DFT results

formula & space group & system & method & remark & result & experimental value \\
\hline
Co5 Fe1 & #189 & - & PBEsol+SOC & - & average DOS within approximately ±0.2 eV of the Fermi level 1.047 states/eV per atom; maximum atom-resolved spin moment 2.361 μ_B; max. abs. orbital moment on a single atom 0.081 μ_B & - \\
Fe3Ni4Ge & P4/mmm & at 8 GPa & r²SCAN & - & average volume per atom 10.9 A^3/atom & - \\
La2GeCN4F2 & C2/m & - & r²SCAN & doubtful: the cell and its end members may not have kept one structure & alloy formation enthalpy from the Cmcm parent compounds LaCN$_2$F and LaGeN$_2$F 37.53 meV/atom & - \\
tetragonal VIr & - & +0.5% biaxial strain parallel to (100) & revTPSS & - & average volume per atom 13.6 A^3/atom & unstrained VIr (P4/mmm): volume = 13.79 Å³/atom (diffraction) \\
Bi1 K3 Se4 & #12 & at the lattice parameters of Ag$_3$BiSe$_4$ & GAM & - & average DOS within approximately ±0.2 eV of the Fermi level 1.078 states/eV per atom & - \\
Ti2 Y1 & #166 & - & rSCAN & - & heat of formation 0.28 eV atom⁻¹ & - \\
S1 Se2 Zn3 & #71 & - & HSE06 & - & calculated energy gap 0.00 eV & - \\
Mg3 O5 Zn2 & #71 & at 2 GPa & r²SCAN & - & calculated energy gap 3.45 eV & - \\
Ge2 Ru3 Zn1 & #123 & - & r²SCAN & - & a-axis lattice constant 2.999 Å; lattice parameter c 9.021 Å; D$_{calc}$ 10.52 g cm⁻³; nearest-neighbor distance averaged over all atoms 2.559 Å; mean bond length at the Ge site for 8-fold coordination 2.575 Å & - \\
Ba2 Mg1 S4 Sr1 & #10 & - & MACE-MPA-0 (machine-learned potential) & - & average volume per atom 28.1 A^3/atom & - \\
N1 S1 Sc2 & #160 & - & BEEF-vdW & - & heat of formation -1.83 eV atom⁻¹ & - \\
Ga4 N1 P2 Sb1 & #156 & -1% axial strain in the [1$\bar{1}$00] direction & r²SCAN & - & a-axis lattice constant 3.782 Å; lattice parameter c 12.68 Å; D$_{calc}$ 5.002 g cm⁻³; nearest-neighbor distance averaged over all atoms 2.236 Å; minimum first-shell distance around N 1.947 Å; distance from nitrogen to the furthest atom in its first coordination sphere 1.947 Å & - \\
Cl2 Cu1 K1 & #122 & +0.75% biaxial strain parallel to (001) & r²SCAN+D4 & - & E$_{strain}$ 0.504 meV/atom; average in-plane normal stress (+ tensile, − compressive) 0.455 GPa & - \\
InGa3P3Sb & P3m1 & on the lattice of InGa3As3Sb & r²SCAN & - & lowest zone-centre optic mode frequency (negative when imaginary) 48.24 cm⁻¹ & - \\
Sr2SeTe & R-3m & on the lattice of Ca2SeTe & TASK & - & calculated energy gap 2.58 eV & - \\
LiRhSSe & R3m & - & N12 & - & calculated E$_g$ (direct) 0.810 eV & - \\
Ag1 Ga2 Li1 S4 & #82 & - & r²SCAN & - & heat of formation -0.94 eV atom⁻¹ & - \\
hexagonal diamond Si & P63/mmc & -0.5% uniaxial strain along [0001] & GFN1-xTB (tight binding) & - & average volume per atom 22.0 A^3/atom & unstrained Si (Fd-3m): volume = 20.02 Å³/atom (diffraction) \\
V1 W2 Zr1 & #123 & - & PBEsol & - & c$_{13}$ 160.0 GPa; c$_{33}$ 252.3 GPa; c$_{44}$ 36.98 GPa; Drude plasma energy ħω_p averaged over directions 6.934 eV; intraband plasma frequency ω$_p$ (E ∥ ab) 7.416 eV; c-axis unscreened plasma energy 5.851 eV & - \\
SnHf2S2Se4 & C2 & - & PET-OMat-S+D3(BJ) (machine-learned potential) & - & lowest zone-centre optic mode frequency (negative when imaginary) 40.75 cm⁻¹ & - \\
antiperovskite La$_3$InO & #221 & - & PBEsol & - & Poisson's ratio ν$_H$ in the Hill approximation 0.268; aggregate compressional wave velocity V$_P$ 4.184 km/s; aggregate shear-wave velocity V$_S$ 2.356 km/s; elastic Debye temperature θ$_D$ 266.3 K & - \\
Ti2Cu3Ag & P-6m2 & - & MS1 & - & calculated energy gap 0.00 eV & - \\
Pb2 Se1 Te1 & #156 & at 0.5 GPa & HSE06 & - & calculated E$_g$ (direct) 1.257 eV & PbSe0.5Te0.5 (alloy, Fm-3m) at ambient pressure: band gap = 0.3 eV (300 K, optical gap) \\
Mo1 Rh2 W1 & #65 & - & r²SCAN & doubtful & average Fermi velocity 6.421 10⁵ m/s & - \\